crystal; space group; functional; result; measured
Ca2MgAu4Zn3; P-4m2; r²SCAN; "imaginary part of the interband dielectric function at 3 eV 3.9; imaginary part of the interband dielectric function at 5 eV 5.4"; -
RbPbMoF6; Imma; r2SCAN+U; "average Bader volume of Rb 28.7 Å³; average Bader volume of Pb 21.2 Å³; average Bader volume of Mo 13.2 Å³; average Bader volume of F 16.4 Å³"; -
orthorhombic La2Ni3; Cmce; r²SCAN; "L* value 81; a* value 1; b* (CIELAB color) 3; metric chroma C*ab 3"; -
tetragonal Hf2MoIn; P4/mmm; r²SCAN; volume per atom 20.0 A^3/atom; -
Sc5IrGa4; P4/mmm; r²SCAN; volume per atom 18.2 A^3/atom; -
orthorhombic Zr2Co3Si5; Ibam; r²SCAN; N(EF) 0.27 per eV per atom; -
orthorhombic Sc3Pd2Al9; Immm; r²SCAN; N(EF) 0.41 per eV per atom; -
La3AgZn8; R3m; r²SCAN; B0 62 GPa; -
MgHfMoO6; P42nm; r²SCAN; B0 176 GPa; -
orthorhombic Pt6Cu5Sn; Immm; r²SCAN; "number of 5d electrons per platinum atom in filled states 9.2; platinum 5d band centre (filled states only, Fermi level at zero) -3.17 eV; number of 3d electrons per copper atom in filled states 9.7; copper 3d band centre (filled states only, Fermi level at zero) -2.37 eV; number of 5s electrons per tin atom in filled states 1.4; tin 5s band centre (filled states only, Fermi level at zero) -8.70 eV"; -
monoclinic Y4Ir4Ga; C2/m; r²SCAN; "Y 4d partial density of states at the Fermi level per eV per Y atom 0.53; Ir 5d partial density of states at the Fermi level per eV per Ir atom 0.35; Ga 4s partial density of states at the Fermi level per eV per Ga atom 0.058; Ga 4p partial density of states at the Fermi level per eV per Ga atom 0.30"; -
orthorhombic Ca2Ga2Sn; Cmmm; r²SCAN; "plasma frequency ωp 5.69 eV; r.m.s. Fermi speed 8.71 ×10⁵ m/s; ρ0 × λ 14.0 ×10⁻¹⁶ Ω m²; lowest plasma frequency ωp 3.73 eV; highest plasma frequency ωp in any direction 7.34 eV; figure of merit ρλ along the optimal transport axis 9.24 ×10⁻¹⁶ Ω m²"; -
tetragonal LaNb2Al4; I4/mmm; r²SCAN; "principal component of the electric field gradient at the lanthanum site 2.41 ×10²¹ V/m²; EFG asymmetry parameter η at the La site 0.00; La quadrupolar coupling magnitude 12.0 MHz; highest La NQR frequency 2.58 MHz; principal component of the electric field gradient at the niobium site -3.06 ×10²¹ V/m²; EFG asymmetry parameter η at the Nb site 0.00"; -
tetragonal LaYSb2O8; I-4; HSE06; theoretical energy band gap 4.46 eV; -
trigonal Rh2PtGa2; P-3m1; r²SCAN; N(EF) 0.42 per eV per atom; -
orthorhombic KCuHfTe2S; Cmcm; r2SCAN+rVV10; "number of 3p electrons per potassium atom in filled states 6.0; occupied K 3p band center relative to the valence band maximum -14.65 eV; number of 3d electrons per copper atom in filled states 9.7; occupied Cu 3d band center relative to the valence band maximum -2.77 eV; number of 5d electrons per hafnium atom in filled states 2.8; number of 5s electrons per tellurium atom in filled states 1.8"; -
Nb5Ge3C; P63/mcm; r²SCAN; "C_abs/V of a small sphere in water (400–700 nm) 13 μm²/μm³; C_abs/V of a small sphere in water (700–1350 nm) 4.6 μm²/μm³"; -
triclinic C12H12CoN10O10S2; P-1; r2SCAN+rVV10; "shear modulus of elasticity 7.9 GPa; modulus of elasticity 20.7 GPa; Poisson coefficient 0.31; D_calc 1.94 g/cm^3; B 16.1 GPa; A^U 2.3"; -
trigonal NiSe2; P-3m1; r2SCAN+rVV10; volume per atom 18.1 A^3/atom; NiSe2 (Pa-3): volume 17.67 Å³/atom (diffraction)
tetragonal ZnGa4Al4; I4/mmm; r²SCAN; "plasma frequency ωp 10.53 eV; r.m.s. Fermi speed 14.0 ×10⁵ m/s; ρ0 × λ 6.55 ×10⁻¹⁶ Ω m²; lowest plasma frequency ωp 10.37 eV; highest plasma frequency ωp in any direction 10.61 eV; figure of merit ρλ along the optimal transport axis 6.55 ×10⁻¹⁶ Ω m²"; -
rhombohedral LaLuO3; R-3; r²SCAN; volume per atom 15.5 A^3/atom; -
hexagonal La2NiCuGe2; P-6m2; r²SCAN; B0 88 GPa; -
tetragonal RhAg3Zn4; P4/mmm; r²SCAN; "position of the reflectivity dip 470 nm; reflectance at the dip 50 %"; -
orthorhombic Mg2RuIrP2; Ibam; r²SCAN; "number of 4d electrons per ruthenium atom in filled states 7.5; ruthenium 4d band centre (filled states only, Fermi level at zero) -3.30 eV; number of 5d electrons per iridium atom in filled states 8.0; iridium 5d band centre (filled states only, Fermi level at zero) -3.94 eV; number of 3p electrons per phosphorus atom in filled states 4.0; phosphorus 3p band centre (filled states only, Fermi level at zero) -5.22 eV"; -